Computed values

Calculations on ordered TiGe0.125Si0.875 [#2] with r2SCAN, at 300 K with vibrations yield a phonon-corrected volume V at 300 K from the r2SCAN meta-GGA of 15.03 Å³ per atom.
Calculations on InCdAsS [#160] with r2SCAN+rVV10, at 300 K with vibrations yield a phonon-corrected volume V at 300 K from the r2SCAN meta-GGA of 26.82 Å³ per atom.
With r2SCAN, at 300 K with vibrations, we obtain for fergusonite gadolinium orthoniobate a phonon-corrected volume V at 300 K from the r2SCAN meta-GGA of 12.86 Å³ per atom.
Calculations on ordered Cd0.75Zn0.25S [#121] with r2SCAN, at 300 K with vibrations yield a phonon-corrected volume V at 300 K from the r2SCAN meta-GGA of 23.93 Å³ per atom.
With r2SCAN, at 300 K with vibrations, we obtain for Zr2HfC2 [#15] a phonon-corrected volume V at 300 K from the r2SCAN meta-GGA of 15.59 Å³ per atom.
Calculations on TiLi3KO4 [#2] with r2SCAN, at 300 K with vibrations yield a phonon-corrected volume V at 300 K from the r2SCAN meta-GGA of 12.01 Å³ per atom.
Calculations on Nb3Pd [Pm-3n] with r2SCAN, at 300 K with vibrations yield a phonon-corrected volume V at 300 K from the r2SCAN meta-GGA of 17.43 Å³ per atom.
With r2SCAN, at 300 K with vibrations, we obtain for Cu2AgPSe4 [#121] a phonon-corrected volume V at 300 K from the r2SCAN meta-GGA of 21.99 Å³ per atom.
Calculations on RhRuCaSi2 [#119] with r2SCAN, at 300 K with vibrations yield a phonon-corrected volume V at 300 K from the r2SCAN meta-GGA of 16.89 Å³ per atom.
Calculations on Zr2Co2Ga [Immm] with r2SCAN, at 300 K with vibrations yield a phonon-corrected volume V at 300 K from the r2SCAN meta-GGA of 16.13 Å³ per atom.
With r2SCAN, at 300 K with vibrations, we obtain for PrCa2Si4 [#71] a phonon-corrected volume V at 300 K from the r2SCAN meta-GGA of 22.66 Å³ per atom.
Calculations on Ta3Se2 [#139] with r2SCAN+rVV10, at 300 K with vibrations yield a phonon-corrected volume V at 300 K from the r2SCAN meta-GGA of 19.56 Å³ per atom.
Calculations on La2MnPd9 [P4/mmm] with r2SCAN, at 300 K with vibrations yield a phonon-corrected volume V at 300 K from the r2SCAN meta-GGA of 17.61 Å³ per atom.
Calculations on PdIr2Sc4 [#166] with r2SCAN, at 300 K with vibrations yield a phonon-corrected volume V at 300 K from the r2SCAN meta-GGA of 19.03 Å³ per atom.
Measurements on Te4O9 (R-3) find a volume of 13.97 Å³/atom (diffraction). Calculations on Te4O9 [R-3] with r2SCAN+rVV10, at 300 K with vibrations yield a phonon-corrected volume V at 300 K from the r2SCAN meta-GGA of 14.12 Å³ per atom.
With r2SCAN, at 300 K with vibrations, we obtain for MgSr2BaSi2O8 [#164] a phonon-corrected volume V at 300 K from the r2SCAN meta-GGA of 13.32 Å³ per atom.
Calculations on AlHf3B8 [#191] with r2SCAN, at 300 K with vibrations yield a phonon-corrected volume V at 300 K from the r2SCAN meta-GGA of 9.68 Å³ per atom.
Calculations on V2OF5 [#1] with r2SCAN, at 300 K with vibrations yield a phonon-corrected volume V at 300 K from the r2SCAN meta-GGA of 12.77 Å³ per atom.
In the lab, ScAlCO (R-3m) shows a volume of 11.55 Å³/atom (293 K, diffraction). With r2SCAN, at 300 K with vibrations, we obtain for ScAlCO [P63mc] a phonon-corrected volume V at 300 K from the r2SCAN meta-GGA of 11.72 Å³ per atom.
With r2SCAN, at 300 K with vibrations, we obtain for MgZnO2 [Pmc21] a phonon-corrected volume V at 300 K from the r2SCAN meta-GGA of 11.92 Å³ per atom.
Calculations on NiCe [#63] with r2SCAN, at 300 K with vibrations yield a phonon-corrected volume V at 300 K from the r2SCAN meta-GGA of 20.67 Å³ per atom.
In experiments on Ta3LiO8 (C2/c), the volume is 11.41 Å³/atom (diffraction). With r2SCAN, at 300 K with vibrations, we obtain for lithiotantite (Ta3LiO8) a phonon-corrected volume V at 300 K from the r2SCAN meta-GGA of 11.57 Å³ per atom.
As measured, SnNi (P63/mmc) has a volume of 18.18 Å³/atom (diffraction). Calculations on SnNi [#194] with r2SCAN, at 300 K with vibrations yield a phonon-corrected volume V at 300 K from the r2SCAN meta-GGA of 17.19 Å³ per atom.
Calculations on double perovskite barium manganese tungstate with r2SCAN, at 300 K with vibrations yield a phonon-corrected volume V at 300 K from the r2SCAN meta-GGA of 13.98 Å³ per atom.
In the lab, Ni2LaP2 (I4/mmm) shows a volume of 15.47 Å³/atom (diffraction). With r2SCAN, at 300 K with vibrations, we obtain for Ni2LaP2 [#129] a phonon-corrected volume V at 300 K from the r2SCAN meta-GGA of 15.65 Å³ per atom.
Calculations on dihafnium silicide (Hf2Si) [#140] with r2SCAN, at 300 K with vibrations yield a phonon-corrected volume V at 300 K from the r2SCAN meta-GGA of 18.66 Å³ per atom.
Calculations on Ni4Zr3Si4 [#71] with r2SCAN, at 300 K with vibrations yield a phonon-corrected volume V at 300 K from the r2SCAN meta-GGA of 14.29 Å³ per atom.
Calculations on anti-Th3P4-type Bi3Tb4 with r2SCAN+rVV10, at 300 K with vibrations yield a phonon-corrected volume V at 300 K from the r2SCAN meta-GGA of 29.56 Å³ per atom.
In the lab, InN (P63mc) shows a volume of 15.39 Å³/atom (diffraction). Calculations on InN [F-43m] with r2SCAN, at 300 K with vibrations yield a phonon-corrected volume V at 300 K from the r2SCAN meta-GGA of 15.73 Å³ per atom.
Calculations on SrCa3O4 [R-3m] with r2SCAN, at 300 K with vibrations yield a phonon-corrected volume V at 300 K from the r2SCAN meta-GGA of 14.81 Å³ per atom.
Calculations on Sc4TiS8 [R-3m] with r2SCAN, at 300 K with vibrations yield a phonon-corrected volume V at 300 K from the r2SCAN meta-GGA of 20.94 Å³ per atom.
Calculations on TiNb2C2 [R-3m] with r2SCAN, at 300 K with vibrations yield a phonon-corrected volume V at 300 K from the r2SCAN meta-GGA of 12.63 Å³ per atom.